First-principles data

| compound | space group | case | measured | functional | remark | result |
|---|---|---|---|---|---|---|
| LaYAl2O6 | I-42m | at 1.5 GPa | - | HSE06+D3(BJ) | - | calculated lowest direct band-gap energy E$_{dir}$ 5.160 eV |
| Sn$_{3}$GeSi | R3m | -2% biaxial strain in the (0001) plane | - | GGA-PBE | doubtful | strain energy 8.055 meV atom⁻¹ |
| magnesium tin selenide Mg$_{2}$SnSe$_{3}$ | P$\bar{3}$m1 | - | - | LDA | - | average electron effective mass 0.25 m_e |
| hafnium zirconium oxide HfZrO$_{4}$ | Cmmm | -1% biaxial strain in the (001) plane | - | PBE0@PBE | - | calculated lowest direct band-gap energy E$_{dir}$ 6.482 eV |
| copper zinc sulfide CuZnS$_{2}$ | P3m1 | - | - | GGA-PBEsol | without LO-TO splitting | ω$_{max}$(Γ) 329 cm⁻¹ |
| Li$_{2}$ScVRh$_{4}$ intermetallic | R$\bar{3}$m | - | - | PET-OMat-S (machine-learned potential) | - | compression modulus 139 GPa |
| HgCd$_{2}$S$_{2}$Se | P3m1 | +4.5% shear strain between [0001] and [11-20] | - | CHGNet 0.3.0 (machine-learned potential) | - | strain energy 0.968 meV atom⁻¹; shear stress 0.235 GPa |
| CsCl-type TlBr | - | on the lattice of TlI | unstrained TlBr (cubic, Pm-3m): electron mass 0.5 m_e (polaron) | MS2 | - | average electron effective mass 0.26 m_e |
| Cu6GaSn | Pmm2 | - | - | GGA-PBEsol | - | V/N 13 Å³ per atom |
| Cd$_{6}$S$_{3}$SeTe$_{2}$ | P3m1 | - | - | PW91 | doubtful: it includes the strain energy of another functional's geometry | enthalpy of formation -0.5 eV per atom |
| gallium nitride GaN | P6$_{3}$/mmc | - | GaN (P63mc): band gap 3.4 eV (bulk) | rev-vdW-DF2 | - | calculated band-gap energy 1.3 eV |
| molybdenum tantalum vanadium oxide MoTa$_{2}$VO$_{8}$ | Cm | -0.5% biaxial strain in the (001) plane | - | r²SCAN | - | net spin moment 0.3 μB/atom |
| MnGa2As3O12 | C2 | - | - | r²SCAN | - | net spin moment 0.2 μB/atom |
| PbMgSSe | Pm | at 1 GPa | - | rev-vdW-DF2 | - | calculated band-gap energy 0.0 eV |
| indium gallium arsenide InGaAs$_{2}$ | R$\bar{3}$m | +1.6% biaxial strain in the (0001) plane | - | GGA-PBE | - | V/N 22 Å³ per atom |
| Sn2GeSi | R3m | at 1 GPa | - | PET-OMAD-S (machine-learned potential) | - | V/N 27 Å³ per atom |
| HgMgS2 | P63mc | - | - | HSE06@PBE | - | calculated band-gap energy 1.7 eV |
| marcasite RuP$_{2}$ | - | - | volume 14.42 Å³/atom (diffraction) | SevenNet-l3i5 (machine-learned potential) | - | V/N 15 Å³ per atom |
| FeMnSSe | R3m | -2.4% biaxial strain in the (10-10) plane | - | GGA-PBEsol | - | ε$_{⊥}$ (normal to the (10$\bar{1}$0) plane) 2.512 % |
| rubidium silver tantalum sulfide Rb$_{2}$AgTaS$_{4}$ | Fddd | - | - | GGA-PBE | doubtful | average electron effective mass 1.97 m_e |
| In3B5N8 | P3m1 | - | - | LDA | - | electronic density of states near the Fermi level (within about 0.4 eV) 0.248 states/eV per atom |
| hafnium zirconium titanium silicide HfZrTi$_{2}$Si$_{4}$ | Pmm2 | - | - | GGA-PBEsol | - | enthalpy of formation -0.6 eV per atom |
| yttrium scandium gallium nitride YSc$_{2}$GaN$_{4}$ | I4/mmm | - | - | r²SCAN | - | average electron effective mass 0.34 m_e |
| WTiO4 | Cmmm | +0.75% biaxial strain in the (001) plane | - | GGA-PBEsol | - | electronic density of states near the Fermi level (within about 0.2 eV) 0.585 states/eV per atom; strain energy 1.440 meV atom⁻¹; average in-plane normal stress (+ tensile, − compressive) 3.220 GPa |
| GeBi2Sb2Te7 | P-3m1 | - | - | GGA-PBE | doubtful: it includes the strain energy of another functional's geometry | enthalpy of formation -0.2 eV per atom |
| barium calcium manganese oxide Ba$_{3}$CaMn$_{4}$O$_{12}$ | P$\bar{3}$m1 | - | - | GGA-PBE | not the ground state | enthalpy of formation -2.2 eV per atom |
| lithium iron telluride Li$_{2}$FeTe$_{2}$ | P$\bar{4}$m2 | -1% biaxial strain in the (001) plane | - | GGA-PBE | not the ground state; doubtful | electronic density of states near the Fermi level (within about 0.2 eV) 0.836 states/eV per atom |
| gallium phosphide GaP | P6$_{3}$mc | at 10 GPa | GaP (F-43m) at ambient pressure: electronic permittivity 9.075 (single crystal) | LDA | - | minimum optical phonon frequency ω$_{min}$ at the Γ point (imaginary modes negative) 60.99 cm⁻¹; relative permittivity ε$_{r}$ (electronic contribution, averaged over directions) 9.999 |
| lanthanum ruthenium aluminum oxide La$_{2}$RuAlO$_{6}$ | P4/mmm | - | - | vdW-DF | doubtful | max. atomic spin moment m$_{s}$ 0.306 μB |
| lithium cobalt vanadium oxide Li$_{2}$Co$_{3}$VO$_{8}$ | R$\bar{3}$m | - | - | GGA-PBEsol | - | theoretical density 4.865 g/cm³; avg. NN distance r$_{NN}$ 1.892 Å; unit-cell parameter a 5.717 Å; cell length c 13.37 Å; mean bond length between the V site and its 6 nearest neighbours 1.894 Å |
| SiC | P6$_{3}$/mmc | - | SiC (51-layer polytype, R3m): volume 10.34 Å³/atom (diffraction) | GFN1-xTB (tight binding) | - | V/N 10 Å³ per atom |
| barium titanium tin oxide Ba$_{2}$TiSnO$_{6}$ | Fm$\bar{3}$m | +2.4% biaxial strain in the (001) plane, other dimensions held | - | rigid-ion Morse (force field) | - | minimum optical phonon frequency ω$_{min}$ at the Γ point (imaginary modes negative) 115.3 cm⁻¹ |